Simulation summary

[CHGNet 0.3.0 (machine-learned potential)] CsCl-type ScRu, -0.75% biaxial strain in the (001) plane: volume = 16 Å³ per atom [experiment: unstrained ScRu (Pm-3m): volume 16.43 Å³/atom (diffraction)]